3R-CaSi2 by rev-vdW-DF2 → theoretical band gap 0.00 eV [measured: band gap 0 eV (3-layer polytype, metallic, no gap)]